Calculated properties

Calculations on Pb3 S4 Sn1 (R-3m) (biaxially strained by -1.2% in the (0001) plane) with SevenNet-0 (machine-learned potential) (remark: without LO-TO splitting) yield a highest phonon wavenumber at q = 0 (without LO–TO splitting) of 235 cm-1.
With DFT-PBEsol, we obtain for Ni2 P2 Zr1 (I4/mmm) (biaxially strained by -1% in the (100) plane) (remark: without LO-TO splitting) a highest phonon wavenumber at q = 0 (without LO–TO splitting) of 474 cm-1.
With DFT-r2SCAN, we obtain for Cd1 Hg2 Mg1 Se4 (I-42m) (remark: without LO-TO splitting) a highest phonon wavenumber at q = 0 (without LO–TO splitting) of 273 cm-1.
Calculations on Al1 K3 P2 (Ibam) (biaxially strained by +0.8% in the (001) plane) with DFT-r2SCAN (remark: without LO-TO splitting) yield a highest phonon wavenumber at q = 0 (without LO–TO splitting) of 369 cm-1.
With DFT-PBEsol, we obtain for SnGeN2 (I-42d) (on the lattice of ZnGeN2) (remark: without LO-TO splitting) a highest phonon wavenumber at q = 0 (without LO–TO splitting) of 949 cm-1.
With DFT-r2SCAN, we obtain for Co2 In1 Mg1 (Fm-3m) (remark: without LO-TO splitting) a highest phonon wavenumber at q = 0 (without LO–TO splitting) of 310 cm-1.
Calculations on C1 Cu1 Ir1 La2 (P4/mmm) with DFT-PBEsol (remark: without LO-TO splitting) yield a highest phonon wavenumber at q = 0 (without LO–TO splitting) of 841 cm-1.
Calculations on RbCsSc2Se4 (P-6m2) with PET-MAD-S 1.6 (machine-learned potential) (remark: without LO-TO splitting) yield a highest phonon wavenumber at q = 0 (without LO–TO splitting) of 295 cm-1.
With Stillinger-Weber (force field), we obtain for S2 Se1 Te2 Zn5 (Cm) ((001) biaxial strain, ε_∥ = +2%, ε_⊥ = 0) (remark: without LO-TO splitting) a highest phonon wavenumber at q = 0 (without LO–TO splitting) of 414 cm-1.
With DFT-HSE06, we obtain for Ag3AuTeSe (R3) (+1.6% biaxial strain in the (0001) plane) (remark: without LO-TO splitting) a highest phonon wavenumber at q = 0 (without LO–TO splitting) of 205 cm-1.
Calculations on Ni2 Si4 Ti1 V1 (P4/mmm) with DFT-HSE06 (remark: without LO-TO splitting) yield a highest phonon wavenumber at q = 0 (without LO–TO splitting) of 412 cm-1.
Calculations on As4 Ga2 In3 P1 (R3m) with DFT-PBEsol (remark: without LO-TO splitting) yield a highest phonon wavenumber at q = 0 (without LO–TO splitting) of 320 cm-1.
Calculations on Ga1 Hf1 Ni1 (I4mm) with DFT-r2SCAN (remark: without LO-TO splitting) yield a highest phonon wavenumber at q = 0 (without LO–TO splitting) of 205 cm-1.
With DFT-PBEsol, we obtain for Ba2 O6 Ru1 Sr1 (I4/m) (biaxially strained by -1.5% in the (001) plane) (remark: not the ground state; without LO-TO splitting) a highest phonon wavenumber at q = 0 (without LO–TO splitting) of 740 cm-1.
Calculations on indium sulfide (C2/m) (biaxially strained by +2% in the (001) plane) with DFT-PBEsol (remark: without LO-TO splitting) yield a highest phonon wavenumber at q = 0 (without LO–TO splitting) of 297 cm-1. Experimentally, unstrained In2S3 (beta, I41/amd) has a highest zone-centre phonon of 368 cm⁻¹ (300 K, Raman).
With DFT-HSE06, we obtain for chromium diarsenide (P-6m2) (remark: without LO-TO splitting) a highest phonon wavenumber at q = 0 (without LO–TO splitting) of 373 cm-1.
Calculations on Au1 C1 Fe1 Sc2 (P4/mmm) (P = 4 GPa) with DFT-HSE06 (remark: without LO-TO splitting) yield a highest phonon wavenumber at q = 0 (without LO–TO splitting) of 843 cm-1.
Calculations on Bi1 Li1 Rb2 (Cmcm) with PET-OMat-S (machine-learned potential) (remark: without LO-TO splitting) yield a highest phonon wavenumber at q = 0 (without LO–TO splitting) of 392 cm-1.
Calculations on silica (C2) with N12 (remark: without LO-TO splitting) yield a highest phonon wavenumber at q = 0 (without LO–TO splitting) of 1247 cm-1. Measurements on SiO2 (rutile (stishovite), P42/mnm) find a highest zone-centre phonon of 967 cm⁻¹ (Raman scattering).
Calculations on Zn2Sn2As3Sb (C2) (-1.6% biaxial strain in the (001) plane) with PET-MAD-S 1.6 (machine-learned potential) (remark: without LO-TO splitting) yield a highest phonon wavenumber at q = 0 (without LO–TO splitting) of 239 cm-1.
With DFT-PBEsol, we obtain for orthorhombic barium disilicide (Pnma) (+1% uniaxial deformation along [001]) (remark: without LO-TO splitting) a highest phonon wavenumber at q = 0 (without LO–TO splitting) of 486 cm-1. As measured, BaSi2 (orthorhombic, Pnma) has a highest zone-centre phonon of 486 cm⁻¹ (film, Raman microscopy).
Calculations on Cl2 I1 Mg3 N1 (Pm) with r2SCAN+rVV10 (remark: without LO-TO splitting) yield a highest phonon wavenumber at q = 0 (without LO–TO splitting) of 633 cm-1.
Calculations on Cd2 Mg1 Te3 (Cmc2_1) with DFT-r2SCAN (remark: without LO-TO splitting) yield a highest phonon wavenumber at q = 0 (without LO–TO splitting) of 248 cm-1.
With PET-MAD-S 1.6 (machine-learned potential), we obtain for In1 Ru3 Ti2 (P4/mmm) (remark: without LO-TO splitting) a highest phonon wavenumber at q = 0 (without LO–TO splitting) of 382 cm-1.
Calculations on Cd1 Cu1 (Pnma) with DFT-PBEsol (remark: without LO-TO splitting) yield a highest phonon wavenumber at q = 0 (without LO–TO splitting) of 191 cm-1.
With DFT-PBEsol, we obtain for N5 Nb2 Ta2 V1 (P-6m2) (remark: without LO-TO splitting) a highest phonon wavenumber at q = 0 (without LO–TO splitting) of 635 cm-1.
With HISS+SOC, we obtain for Ag2 Se2 Sr1 (P-3m1) (remark: without LO-TO splitting) a highest phonon wavenumber at q = 0 (without LO–TO splitting) of 164 cm-1.
Calculations on Ag1 F2 H1 (P6_3/mmc) (+3% shear, axes [1-100] and [0001]) with r2SCAN+D3(BJ) (remark: without LO-TO splitting) yield a highest phonon wavenumber at q = 0 (without LO–TO splitting) of 2061 cm-1.
With DFT-r2SCAN, we obtain for Ag2 Ge1 Mg1 Se2 Te2 (C2) (lattice parameters set to Ag2CdGeSe2Te2 values) (remark: without LO-TO splitting) a highest phonon wavenumber at q = 0 (without LO–TO splitting) of 267 cm-1.
Calculations on cubic Pt3Al (biaxially strained by -3.6% in the (001) plane) with DFT (LDA) (remark: without LO-TO splitting) yield a highest phonon wavenumber at q = 0 (without LO–TO splitting) of 258 cm-1.
Calculations on Ca2Ag8ZnHg (P-6m2) (on the lattice of Sr2Ag8ZnHg) with DFT-r2SCAN (remark: without LO-TO splitting) yield a highest phonon wavenumber at q = 0 (without LO–TO splitting) of 204 cm-1.
With DFT-PBEsol, we obtain for Ba2GeO4 (Fddd) (on the lattice of Ba2SiO4) (remark: without LO-TO splitting) a highest phonon wavenumber at q = 0 (without LO–TO splitting) of 734 cm-1.